According to r2SCAN meta-GGA, CCo₂HfSi (space group Cmcm) has a mass density of 9.45 g/cm³, a cohesive energy Ec of 6.12 eV atom⁻¹ and a DOS at the Fermi level of 0.322 per eV per atom. At the r2SCAN+rVV10 level, Al₂BaN₄Th (space group P2₁) shows a volume per atom of 15.0 Å³/atom. According to r2SCAN meta-GGA, La₂Ni₂Sc (space group R-3) has a magnetization M of 0.00 Bohr magnetons per atom. According to r2SCAN meta-GGA, Li₂O₂Sr (space group P-3m1) has a volume per atom of 11.9 Å³/atom. At the DFT (PBE) level, Ni₂SbZr (space group Fm-3m) shows a volume per atom of 15.8 Å³/atom. According to r2SCAN meta-GGA, BeGa₂O₄ (space group Fd-3m) has a volume per atom of 9.0 Å³/atom. At the a learned potential (on structures that it relaxed and DFT didn't) level, Ba₂Ca₂FSbSn (space group Cmcm) (ion: Ca, by: vacancy, directions: 1) shows an activation energy for Ca vacancy hopping (machine-learned force field) of 0.40 eV. At the r2SCAN meta-GGA level, Pb₂Pt₃Tl (space group P6/mmm) shows a mass density of 14.57 g/cm³, a cohesive energy Ec of 4.25 eV atom⁻¹ and a DOS at the Fermi level of 0.478 per eV per atom. According to RPBE, PPd₅Tl(001) (space group P4/mmm) has a H adsorption energy (RPBE) of -0.23 eV, a S adsorption energy (RPBE) of -0.53 eV and a ΔE_H* − ΔE_S* (RPBE) of 0.30 eV. According to r2SCAN meta-GGA, O₇P₂Sn (space group P6₃/m) has a formation energy from the elements of -2.23 eV atom⁻¹. According to VASP (PBE+U), lithium complexed with oxygen in AlN has a level position in the gap, Et − E_VBM of 1.341 eV, an energy barrier for hole capture of 0.220 eV and a radiative capture coefficient for electrons of 0.198 10⁻¹³ cm³/s. According to r2SCAN meta-GGA, N₇Si₄SrY (space group P6₃mc) has a volume per atom of 11.8 Å³/atom. Experiment gives it a volume of 11.57 Å³/atom (diffraction). At the r2SCAN meta-GGA level, Cu₂O₄S (space group Fddd) shows a volume per atom of 12.6 Å³/atom. According to HSE06 hybrid DFT, AgAlO₂ (space group Pna2₁) has a theoretical smallest direct band-gap energy Eg,dir of 2.66 eV. According to the learned potential PET-MAD, at its own relaxed structure and not DFT's, CsN₅Zr₄ (space group P6₃mc) has a MLIP-relaxed volume of 14.28 Å³/atom, an E_f (MLIP energies, MLIP-relaxed geometries) of -1.617 eV atom⁻¹ and a formation energy with respect to competing phases, with relaxations and energies from the same ML interatomic potential of 61 meV per atom. At the r2SCAN+U ΔSCF estimate (by force constants at a structure that a learned potential relaxed and DFT didn't) level, KNaO₃Si (space group P2₁) (site: K) shows a predicted Stokes shift ΔS for Eu²⁺ of 0.68 eV and a predicted full width at half maximum of Eu²⁺ emission at room temperature of 330 meV. According to r2SCAN meta-GGA, Fe₂Ge₂La (space group I4/mmm) has a mass density of 7.18 g/cm³, an energy relative to competing phases of 43 meV per atom, a cohesive energy Ec of 4.64 eV atom⁻¹ and a DOS at the Fermi level of 0.55 per eV per atom. According to our DFT code (r2SCAN), SnS, doped with 10^18.85 cm⁻³ Na, grown at 300 °C with anion share 1 has a log₁₀(p/cm⁻³) of 19.47, a log10 dopant solubility [cm^-3] of 20.09 and a dopant supersaturation of -0.251 eV. At the r2SCAN meta-GGA level, C₃NbTi₂ (space group P-3m1) shows a magnetization M of 0.00 Bohr magnetons per atom. At the r2SCAN meta-GGA level, the (103) surface of PdPt5Sn2 (space group I4mm) (another cut) shows a surface energy γ of 1.41 J m-2. At the r2SCAN meta-GGA level, K₃Mo₂NaO₈ (space group C2/c) shows an electronic part of the relative permittivity at the r²SCAN level of 2.65. According to r2SCAN meta-GGA, half-Heusler BiCuMg(100) has a WF of 4.03 eV. At the r2SCAN+rVV10 level, B₃N₃Na₂Se (space group P321) shows a magnetization M of 0.00 Bohr magnetons per atom. At the DFT code (PBEsol) level, HfO2: monoclinic HfO2 with 1 Al and 1 N added, and 1 Hf and 2 O removed, in charge state −2, structure a57ea3 shows a net change in energy since the start of -0.31 eV.